Simulation summary

We ran r²SCAN+U on Fe8Ge3O16 [P1] and found that its V/N is 10.9 Å³/atom.

When Lu6NiPdSn [Immm] is calculated with DFT-r2SCAN, the V/N is 24.0 Å³/atom.

We ran r²SCAN+rVV10 on LaTh2PS4 [Pna21] and found that its V/N is 23.8 Å³/atom.

When AgAl2LiS4 [Pc, monoclinic] is calculated with DFT-r2SCAN, the V/N is 20.6 Å³/atom.

When Ni9O10 [P-1, triclinic] is calculated with r²SCAN+U, the V/N is 9.4 Å³/atom.

We ran r²SCAN+rVV10 on I6Rb2Si [P6_3mc, hexagonal] and found that its V/N is 39.3 Å³/atom.

When AlGa2Te3 [C2/m, monoclinic] is calculated with r²SCAN+rVV10, the V/N is 30.8 Å³/atom.

When Bi2Te3 [Fddd] is calculated with DFT-PBE, the V/N is 38.5 Å³/atom. In experiments on Bi2Te3 (R-3m), the volume is 33.95 Å³/atom (diffraction).

When MgMn2N2 [C2/m, monoclinic] is calculated with r²SCAN+rVV10, the V/N is 10.7 Å³/atom.

When AlOsTa2 [Fm-3m, cubic] is calculated with DFT-r2SCAN, the V/N is 16.1 Å³/atom.

When KLaO2 [R-3m, rhombohedral] is calculated with r²SCAN+U, the V/N is 18.6 Å³/atom. As measured, it has a volume of 18.49 Å³/atom (diffraction).

We ran optB86b-vdW on BF2N2P [Pc, monoclinic] and found that its V/N is 10.9 Å³/atom.

We ran DFT-PBEsol on CoN3Sr3 [P6_3/m, hexagonal] and found that its V/N is 18.1 Å³/atom.

We ran DFT-r2SCAN on Mn4NNa4P3 [C2/m, monoclinic] and found that its V/N is 18.0 Å³/atom.

When I10La6Pd [P-1, triclinic] (no spin) is calculated with r²SCAN+rVV10, the V/N is 41.6 Å³/atom.

When Cd3O6Te [R3, rhombohedral] is calculated with DFT-r2SCAN, the V/N is 12.9 Å³/atom.

We ran r²SCAN+D4 on F2HISi [P-1, triclinic] and found that its V/N is 21.2 Å³/atom.

When CrFeMn6Ti4 [P-3m1, trigonal] is calculated with DFT-r2SCAN, the V/N is 14.1 Å³/atom.

When Cr2O7Tl6 [P-6, hexagonal] is calculated with DFT-r2SCAN, the V/N is 20.4 Å³/atom.

When B2CoTa [Pnma, orthorhombic] (no spin) is calculated with DFT-r2SCAN, the V/N is 9.4 Å³/atom.

We ran r²SCANh on AlBeLi2NaS4 [P2_1, monoclinic] (no spin) and found that its V/N is 19.3 Å³/atom.

When La2O2Sb [I4/mmm, tetragonal] is calculated with DFT-PBE, the V/N is 23.3 Å³/atom.

We ran r²SCANh on Li2ZnI4 [I-4] and found that its V/N is 35.2 Å³/atom. Measurements on Li2ZnI4 (Pnma) find a volume of 31.79 Å³/atom (diffraction).

We ran r²SCAN+rVV10 on shandite Ni3Pb2S2 and found that its V/N is 17.4 Å³/atom. Measurements on Ni3Pb2S2 (R-3m) find a volume of 17.51 Å³/atom (diffraction).